Formula  Space group  Case  Theory  Remark  Result  measured
Ta₂O₅  Pmmn, No. 59  -  DFT (PBEsol)  -  volume 14 Å³/atom  Ta2O5 (Pmmm): volume 12.73 Å³/atom (diffraction)
Li3FeF6  P-31m  O substituting for F, 16.7% O  SCAN  -  net spin moment of the cell 4 μB; largest spin moment on one atom 3.214 μB  -
Sc3InN4  Pm-3m  -  DFT (r2SCAN)  -  bulk modulus 206 GPa  -
BaHgPb  C2/m, No. 12  -  DFT (PBEsol)  doubtful  density of states within about 0.2 eV of the Fermi level 0.237 states/eV per atom  -
ordered Ge₀.₅Si₀.₅O₂ (100) surface  P4̄2₁m, No. 113  thickness t = 4.4 Å  DFT (r2SCAN)  -  electron affinity 3.8 eV  -
ordered Ga₀.₅Al₀.₅Sb  R3m, No. 160  -  RPBE  doubtful: it includes the strain energy of another functional's geometry  energy of formation -0.2 eV/atom  -
WSeTe  P3̄m1, No. 164  two-dimensional (2D) nanosheet, 2 layers thick  PBE+rVV10L  doubtful  electron affinity 4.5 eV  -
ordered PtSSe₀.₅Te₀.₅  P3m1, No. 156  two-dimensional (2D) nanosheet, 1-layer-thick film  DFT (PBE)  doubtful: it includes the strain energy of another functional's geometry  energy of formation -0.3 eV/atom  -
ordered Sn₀.₅Ge₀.₅O₂ (110) surface  I4₁md, No. 109  thickness t = 9.4 Å  HSE06@PBE  -  calculated smallest direct gap 3.058 eV  -
γ-GaSe  -  neutral point defect V_Ga (site 2 of 2), biaxially strained by -1% in the (0001) plane, cell of 28 atoms  PBE+D3(BJ)  doubtful  net spin moment of the cell 0.159 μB; largest spin moment on one atom 0.019 μB  -
MgZr₂TiBi₂ (100) surface  Immm, No. 71  thickness t = 6.3 Å  DFT-LDA  -  calculated band gap 0.0 eV  -
Cd₃Br₄Cl₂  P1̄, No. 2  two-dimensional (2D) nanosheet, 2 layers thick  DFT-LDA  -  ionization energy 7.5 eV  -